| formula | symmetry | system | measured | theory | remark | result |
|---|---|---|---|---|---|---|
| Sc₄O₄SeS | Pmmn, orthorhombic | - | - | r2SCAN+rVV10 | - | ΔHf -3.33 eV/atom |
| LiBaIn₂I₅ | Cmc2₁, orthorhombic | - | - | r2SCAN+rVV10 | - | mean atomic volume 38.3 Å3/atom |
| HoIrGa | Pnma, orthorhombic | - | - | DFT-r2SCAN | 4f moments left out | magnetic moment 0.00 Bohr magnetons per atom |
| CeNi₄Cu | P-6m2, hexagonal | - | - | DFT-r2SCAN | the magnetic order is undecided | largest local moment 0.39 μ_B; saturation magnetization 0.02 T; spin polarization ratio at the Fermi energy (absolute value) 52 %; energetic preference for ferromagnetism over the lowest-lying alternative ordering 3 meV per magnetic atom |
| NdBiOS₂ | P4/nmm, tetragonal | - | - | DFT-r2SCAN | - | mean atomic volume 22.6 Å3/atom |
| CuTaO₃ | R-3c, rhombohedral | - | band gap = 2.23 eV (powder, diffuse reflectance) | DFT-HSE06 | - | calculated bandgap energy 2.11 eV |
| AcNiBC | P4/nmm, tetragonal | - | - | DFT-r2SCAN | - | ΔHf -0.25 eV/atom |
| Hf₅AlSn₃ | P6₃/mcm, hexagonal | - | - | DFT-r2SCAN | - | ρ 11.34 g/cm³; cohesive energy Ec 5.48 eV/atom; density of states at the Fermi energy 0.545 per eV per atom |
| Hf₂CoCuGe₂ | P3m1, trigonal | (10-12) surface, NM calculation | - | DFT-r2SCAN | - | surface energy 1.99 J/m^2 |
| LiCaFe4P4 | Cmmm | - | - | DFT-r2SCAN | - | magnetic moment 0.00 Bohr magnetons per atom |
| 4H polytype of SiC containing 10^16.7 B dopant atoms/cm³ after growth at 1550 °C in a 10^−1 bar hydrogen ambient with anion share 1 | - | - | - | r2SCAN | hydrogen from H2 or its compound with the anion, whichever gives it the lower chemical potential | log10 p (cm^-3) 16.48; log₁₀(solubility/cm⁻³) 18.88; dopant chemical potential relative to saturation -1.06 eV |
| TlBi₂CuSe₄ | R3m, rhombohedral | - | - | DFT-r2SCAN | - | ρ 7.56 g/cm³; energy relative to the most stable decomposition products 22 meV/atom; cohesive energy Ec 2.98 eV/atom |